Calculated properties

When substitutional Zn on the Al site (ZnAl) (3-fold site) in Al2NP (No. 156) (1/18 substitution) is calculated with MACE-MPA-0 (machine-learned potential), the substitutional energy is 1.24 eV.
We ran PBE on substitutional Y on the Zr site (YZr) in ZrNbO4 (No. 115) (1/4 substitution) (remark: doubtful) and found that its electronic DOS in a window of about ±0.4 eV centered on the Fermi energy is 0.399 states/eV per atom.
When Sc2AlInO6 (No. 146) is calculated with r²SCAN, the electron effective mass m* is 0.50 mₑ.
We ran rSCAN on Ga2TeSe (R3m) (remark: doubtful: it includes the strain energy of another functional's geometry) and found that its formation energy is -0.54 eV atom⁻¹.
When the (001) surface of Fe3Ni4 (C2/m) (5.8 Å film) is calculated with PBE, the E_vac − EF is 4.60 eV.
We ran PBEsol on substitutional Se on the Te site (SeTe) in vacancy-ordered double perovskite Cs2TeI6 (1/4 substitution) and found that its substitutional energy is 0.76 eV.
We ran PBE+D4 on zinc-blende HgTe (remark: doubtful) and found that its Hill-averaged shear modulus GH is 9.73 GPa, its VRH-averaged elastic modulus E is 26.99 GPa, its elastic stiffness constant C11 is 46.56 GPa, its elastic stiffness constant C12 is 36.64 GPa, its elastic stiffness constant C44 is 15.23 GPa and its Poisson's ratio (Voigt–Reuss–Hill average) is 0.387. Measurements on it find a shear modulus of 14.7 GPa, a Young's modulus of 39.4 GPa (290 K, Hill average from single-crystal stiffnesses), a C11 of 53.6 GPa (cubic), a C12 of 38.1 GPa (zincblende, 290 K), a C44 of 21.23 GPa (single crystal, 298 K) and a Poisson's ratio of 0.344 (isotropic average of measured elastic constants).
We ran PBE on a neutral Li vacancy (13-fold site) in Li15Si4 (I-43d) (38-atom cell) (remark: doubtful) and found that its electronic DOS in a window of about ±0.4 eV centered on the Fermi energy is 0.296 states/eV per atom.
We ran HSE06@PBE on the (11-20) surface plane of Ga2AlP3 (No. 156) (3.8 Å thick) and found that its valence band maximum below the vacuum level is 6.19 eV.
When PbAl2SnO6 (No. 146) is calculated with mBJ, the electron effective mass m* is 0.67 mₑ.
We ran PBE on substitutional Cd on the Ga site (CdGa) in Fe3GaO6 (No. 146) (1/4 substitution) and found that its total spin magnetic moment of the cell is 19 μB and its maximum local spin moment is 3.795 μB.
When AgBiSeS (No. 10) is calculated with PBEsol, the ρ_calc is 7.865 g/cc, the average distance from each atom to its closest neighbor is 2.773 Å, the average distance from Se to its 6 nearest neighbors is 2.832 Å and the average distance from S to its 6 nearest neighbors is 2.828 Å.
When NiIr3Ge2Si2 (No. 42) is calculated with PBE, the electronic DOS in a window of about ±0.4 eV centered on the Fermi energy is 0.482 states/eV per atom.
When SnSiGe2 (Pmm2) is calculated with WC, the calculated occupied-unoccupied gap is 0.000 eV.
We ran TPSS on Pb6SeSTe4 (No. 65) (remark: doubtful: the gap is so narrow that the bands may be inverted) and found that its hole effective mass mh* harmonically averaged over directions is 0.122 mₑ.
We ran PET-OMAD-S (machine-learned potential) on Ca3Hg3As2P (No. 189) and found that its formation energy is -0.65 eV atom⁻¹.
When the (001) surface plane of Cu (10.9 Å thick) is calculated with EAM (force field), the surface formation energy is 1.29 J m-2. Measurements on Cu (Fm-3m) find a mean surface energy of 1.78 J/m².
We ran SCAN on the (100) surface plane of α-cristobalite-like CO2 (No. 92) (8.1 Å thick) and found that its valence band maximum below the vacuum level is 8.75 eV.
We ran PBE on Y2Sc3AlN6 (No. 8) and found that its electron effective mass m* is 0.23 mₑ.
When cubic perovskite YAlO3 (Pm-3m) is calculated with PBEsol, the atomic volume is 9.9 A^3/atom. As measured, YAlO3 (P63/mmc) has a volume of 12.34 Å³/atom (diffraction).
We ran PBE on the (001) surface plane of bcc Fe (9.9 Å thick) and found that its average distance from each atom to its closest neighbor is 2.442 Å, its slab thickness between the outermost nuclei is 8.515 Å and its closest atom–atom distance is 2.434 Å.
We ran LDA (VWN) on a 2D sheet of SnSb2Te4 (No. 166) (2-layer) and found that its calculated band gap Eg is 0.33 eV.
When the (110) surface plane of PtCu (No. 99) (3.9 Å thick) is calculated with PBE, the E_vac − EF is 5.43 eV.
When In4AlP3Sb2 (No. 160) is calculated with PBEsol, the atomic volume is 27.8 A^3/atom.
When the (11-20) surface plane of InAlN2 (No. 156) (5.0 Å thick) is calculated with HSE06@PBE, the calculated band gap Eg is 1.68 eV. In the lab, Al0.5In0.5N (alloy, wurtzite, P63mc) shows an optical gap of 2.56 eV (film, sputtered on sapphire, degenerate n-type 10^20-10^21 cm-3, Burstein-Moss shifted).
When a neutral Zr vacancy (VZr) in HfZrO4 (No. 115) (24-atom supercell, elemental reference states) is calculated with PET-OMat-S (machine-learned potential), the formation enthalpy is 16.09 eV.
When As substituting for C in a sheet of C (1 in 54) is calculated with PBE, the E_vac − EF is 4.29 eV.
When the (010) surface plane of Na3Ag2Cl5 (No. 71) (11.0 Å thick) is calculated with PBE+D3(BJ), the EA is 2.98 eV.
We ran r²SCAN on the (11-20) surface plane of HfSiC2 (No. 156) (8.3 Å thick) (remark: doubtful: it includes the strain energy of another functional's geometry) and found that its surface formation energy is 1.59 J m-2.
We ran LDA on FeNiS4 (No. 10) and found that its formation energy is -0.66 eV atom⁻¹.
When MoReS2Te2 (Imm2) is calculated with TPSS, the electronic DOS in a window of about ±0.4 eV centered on the Fermi energy is 0.420 states/eV per atom.
We ran HSE06@PBE on a sheet of Bi2Te2Se (R-3m) (2 layers) and found that its valence band maximum below the vacuum level is 5.19 eV.